Calculated properties

Formula & Symmetry & Theory & Volume per atom [Å^3/atom] & lab value \\
\hline
HfZrCu2P2 & P-3m1 & r²SCAN & 14.9 & - \\
ZnP$_2$O$_6$ & No. 5 & r²SCAN & 16.8 & ZnP2O6 (C2/c): volume 11.31 Å³/atom (diffraction) \\